Bi₂O₂(TeO₃) (Cmc2₁) was studied in HSE06 hybrid DFT, where its average volume per atom equals 16.7 Å^3/atom. Experiment gives Bi2O2(TeO3) (Aem2) a volume of 16.48 Å³/atom (diffraction).
Na₅Ca₃SbN (P4mm) was studied in r2SCAN meta-GGA, where its average volume per atom equals 29.1 Å^3/atom.
Tb₂Pd₂O₇ (Fd3̄m) was studied in HSE06 hybrid DFT, where its average volume per atom equals 11.8 Å^3/atom.
Li₃SnGe₂ (I4₁/a) was studied in rev-vdW-DF2, where its average volume per atom equals 19.2 Å^3/atom.
ordered Ge₀.₅Si₀.₅As (P3m1) was studied in r²SCAN+D4, where its average volume per atom equals 23.6 Å^3/atom.
CuAuAl2Te4 (I-4) was studied in HSE06+D3, where its average volume per atom equals 27.4 Å^3/atom.
TlPbZrTaO₆ (Pmn2₁) was studied in r2SCAN meta-GGA, where its average volume per atom equals 13.9 Å^3/atom.
NdCu₂Ga₂ (I4/mmm) was studied in r2SCAN meta-GGA, where its average volume per atom equals 17.7 Å^3/atom.
CaPd₆CdC (F4̄3m) was studied in r2SCAN meta-GGA, where its average volume per atom equals 15.3 Å^3/atom.
CuGaGe₂P₄ (I4̄2m) was studied in HSE06 hybrid DFT, where its average volume per atom equals 19.4 Å^3/atom.
Mn₂Ga₃CrO₈ (R3̄m) was studied in r²SCAN+U, where its average volume per atom equals 10.8 Å^3/atom.
Within DFT (PBEsol), TaCu3 (P4/mmm) is found to have an average volume per atom of 13.0 Å^3/atom.
Within r2SCAN meta-GGA, Hf₂Mo₃Si (R3̄m) is found to have an average volume per atom of 17.2 Å^3/atom.
Within HSE06 hybrid DFT, In₂GeS (I4̄2d) is found to have an average volume per atom of 27.9 Å^3/atom.
ordered Sn₀.₅Ge₀.₅Te (R3m) was studied in r²SCAN+rVV10, where its average volume per atom equals 29.6 Å^3/atom.
Within r2SCAN meta-GGA, Rb₄Zn₆Ga₄SnBi₁₂ (I4̄3m) (no spin) is found to have an average volume per atom of 31.3 Å^3/atom.
CaTa2CN2 (P63/mmc) was studied in r2SCAN meta-GGA, where its average volume per atom equals 11.7 Å^3/atom.
Within HSE06 hybrid DFT, B4AsP3 (I-42m) is found to have an average volume per atom of 12.0 Å^3/atom.
Al₂O₃ (Cmcm) was studied in r2SCAN meta-GGA, where its average volume per atom equals 10.9 Å^3/atom. Measurements on Al2O3 (R-3c) find a volume of 8.50 Å³/atom (diffraction).
Within r²SCAN+rVV10, WO₂ (Pbcn) is found to have an average volume per atom of 10.8 Å^3/atom. In the lab, WO2 (P21/c) shows a volume of 11.09 Å³/atom (diffraction).
HgGaAlSiAs4 (P-421m) was studied in HSE06 hybrid DFT, where its average volume per atom equals 23.4 Å^3/atom.
ordered Mg₀.₇₅Zn₀.₂₅O (Pm3̄m) was studied in HSE06 hybrid DFT, where its average volume per atom equals 9.4 Å^3/atom.
Within HSE06 hybrid DFT, Sr₅Ti₂N₆ (C2/c) is found to have an average volume per atom of 18.4 Å^3/atom.
Within r2SCAN meta-GGA, LiThAgAs₂ (P3m1) is found to have an average volume per atom of 22.5 Å^3/atom.
NiPtO₃ (C2/m) was studied in r²SCAN+U, where its average volume per atom equals 11.2 Å^3/atom.
Ba₂SrO₃ (Immm) was studied in r2SCAN meta-GGA, where its average volume per atom equals 19.9 Å^3/atom.
Cs₂ZnSn (Cmcm) was studied in HSE06 hybrid DFT, where its average volume per atom equals 45.1 Å^3/atom.
Within r2SCAN meta-GGA, TiFeB (P6̄2m) is found to have an average volume per atom of 10.1 Å^3/atom.
Within r2SCAN meta-GGA, FeRh₃Be₁₆Al₄ (P4̄3m) is found to have an average volume per atom of 9.3 Å^3/atom.
Within HSE06 hybrid DFT, Ru₂B (P4₂/mnm) is found to have an average volume per atom of 12.4 Å^3/atom.
ordered Mg₀.₁₂₅Zn₀.₈₇₅Se (F4̄3m) was studied in HSE06 hybrid DFT, where its average volume per atom equals 23.6 Å^3/atom.
Within r²SCANh, Zn10Si9As14P2Te4 (C2) is found to have an average volume per atom of 22.3 Å^3/atom.